Within SevenNet-l3i5+D3(BJ) (machine-learned potential), Hf3PtS8 (P2/m, monoclinic) is found to have a volume per atom of 20.7 Å³ per atom.
Mg5Ge3H (I4/mcm, tetragonal) was studied in PBE+D3(BJ), where its volume per atom equals 17.9 Å³ per atom.
Ni2SeS (P-6m2, hexagonal) was studied in DFT (PBE), where its volume per atom equals 14.5 Å³ per atom.
Within MACE-MPA-0 (machine-learned potential), MnFeNi (Imm2, orthorhombic) is found to have a volume per atom of 11.3 Å³ per atom.
Within DFT (PBEsol), Mg3ZnO4 (Cmmm, orthorhombic) is found to have a volume per atom of 9.7 Å³ per atom.
Measurements on unstrained ZnTe (F-43m) find a volume of 28.22 Å³/atom (diffraction). Within bond-order (force field), sphalerite zinc telluride ((001)-plane biaxial strain: +1.6%) is found to have a volume per atom of 27.7 Å³ per atom.
Within DFT (PBEsol), In4P3As (R3m, rhombohedral) ((0001)-plane biaxial strain: +2%) is found to have a volume per atom of 26.8 Å³ per atom.
Measurements on MoP (P-6m2) find a volume of 14.35 Å³/atom (diffraction). hexagonal molybdenum phosphide was studied in PET-OMat-S (machine-learned potential), where its volume per atom equals 14.5 Å³ per atom.
Within EAM (force field), Co2PdPtCu4 (P4mm) (at 5 GPa) is found to have a volume per atom of 12.0 Å³ per atom.
Measurements on LiNbO3 (R3c) find a volume of 10.61 Å³/atom (293 K, diffraction). LiNbO3 (lithium niobate) (Amm2, orthorhombic) was studied in DFT (r2SCAN), where its volume per atom equals 12.4 Å³ per atom.
Experimentally, SiC (P63mc) has a volume of 10.36 Å³/atom (6-layer polytype, diffraction). moissanite-6H (silicon carbide) (initially P63mc, polymorph 2) was studied in GFN1-xTB (tight binding), where its volume per atom equals 11.3 Å³ per atom.
Within PET-OMat-S (machine-learned potential), RuCuNi (P3m1, trigonal) is found to have a volume per atom of 12.3 Å³ per atom.
Within GFN1-xTB (tight binding), SnGe3 (P63mc, hexagonal) is found to have a volume per atom of 26.2 Å³ per atom.
VFeO3 (R32, rhombohedral) was studied in DFT (PBEsol), where its volume per atom equals 9.8 Å³ per atom.
Experimentally, InN (P63mc) has a volume of 15.39 Å³/atom (diffraction). Within GFN1-xTB (tight binding), rock-salt InN (Fm-3m) is found to have a volume per atom of 14.3 Å³ per atom.
Within DFT (PBE), Ni4GeSi3 (Pm, monoclinic) is found to have a volume per atom of 12.7 Å³ per atom.
Within LAK, Rb2PtGe2 (P-3m1) is found to have a volume per atom of 43.6 Å³ per atom.
Experiment gives CsCl (Fm-3m) a volume of 43.24 Å³/atom (diffraction). rock-salt cesium chloride (Fm-3m, cubic) was studied in DFT (r2SCAN), where its volume per atom equals 42.8 Å³ per atom.
Within DFT (LDA), Mg6SnP (Amm2, orthorhombic) is found to have a volume per atom of 21.6 Å³ per atom.
Within PET-OMat-S (machine-learned potential), Ag4AlVO6 (F222, orthorhombic) (+1% strain applied along the [010] axis) is found to have a volume per atom of 12.6 Å³ per atom.
Within optB88-vdW, Ta3VS10 (Pmm2, orthorhombic) (under 2 GPa) is found to have a volume per atom of 21.6 Å³ per atom.
Experiment gives SnS (Fm-3m) a volume of 24.39 Å³/atom (diffraction). Within DFT (PBE), rock-salt SnS (Fm-3m) is found to have a volume per atom of 24.9 Å³ per atom.
Within PET-OMAD-S (machine-learned potential), Ga4Al2N5P (P3m1) is found to have a volume per atom of 12.2 Å³ per atom.
Within PET-OMat-S (machine-learned potential), GaAlSb2 (P3m1, trigonal) is found to have a volume per atom of 30.2 Å³ per atom.